According to LDA, the MgAl₂(1 0 0) surface (Cmcm, #63) (6.2 Å thick film) (remark: doubtful) has an electronic density of states near the Fermi level (within about 0.2 eV) of 0.535 states/eV per atom.
At the PW91 level, Co replacing Li in LiH (Fm-3m, #225) (1 out of 27) shows a total spin moment ms of the cell of 2 μB and a maximum local spin moment of 1.458 μB.
According to PBE, the LaRu₂P₂(1 0 1) surface (I4/mmm, #139) (3.8 Å thick film) has an average nearest-neighbor distance ⟨dNN⟩ of 2.434 angstrom, an extent of the slab's atomic coordinates along the surface normal of 2.355 angstrom and a minimum atomic pair distance r_min of 2.285 angstrom.
Experimentally, SrTiO3 (I4/mcm) has a = 5.511, c = 7.796 Å (diffraction). Experimentally, SrTiO3 (Pm-3m) has a density of 5.13 g/cm³ (specific gravity). According to r2SCAN, tetragonal SrTiO₃ has a D_calc of 5.087 g/cm3, an average nearest-neighbor distance ⟨dNN⟩ of 2.103 angstrom, a lattice parameter a of 5.528 angstrom, a length of lattice vector c of 7.840 angstrom and a mean nearest-neighbour (NN) distance of titanium for a coordination number of 6 of 1.959 angstrom.
At the PBEsol0 level, Li3PS4 (I-42m) shows a calculated band gap Eg of 4.64 eV.
At the SevenNet-0 (machine-learned potential) level, the (11-20) surface of TaPbSe2 (P-6m2) (5.1 Å film) shows an E_surf of 0.53 J/m2.
According to r2SCAN, the (001) surface of fcc La (Fm-3m) (5.1 Å film) has an E_surf of 0.74 J/m2.
At the LDA level, Ga replacing Si in ZnSiSb₂ (P3m1, #156) (25% Ga doping) shows an electronic density of states near the Fermi level (within about 0.4 eV) of 0.217 states/eV per atom.
According to r2SCAN, HfSnS₂Se₂ (P3m1, #156) has a calculated largest gap near EF of 0.929 eV and a calculated HOMO-LUMO gap of 0.929 eV.
At the optB88-vdW level, the AgGaSeTe(0 1 0) surface (Cm, #8) (5.9 Å thick film) (remark: doubtful: the cells may differ in a second way, such as a distortion that only some of them made, so their differences needn't come from the stated change) shows a work function φ of 4.77 eV.
Measurements on BiInSe3 (alloy, R-3m) find a band gap of 0.85 eV (film, optical). According to PBE0@PBE, a 2D form of BiInSe₃ (R3m, #160) (thickness 1 layer) has a calculated band gap Eg of 2.44 eV.
At the HSE06@PBE level, a 2D form of Sb₂Se₂Te (R3m, #160) (3-layer slab) shows a calculated minimum vertical band gap of 0.308 eV.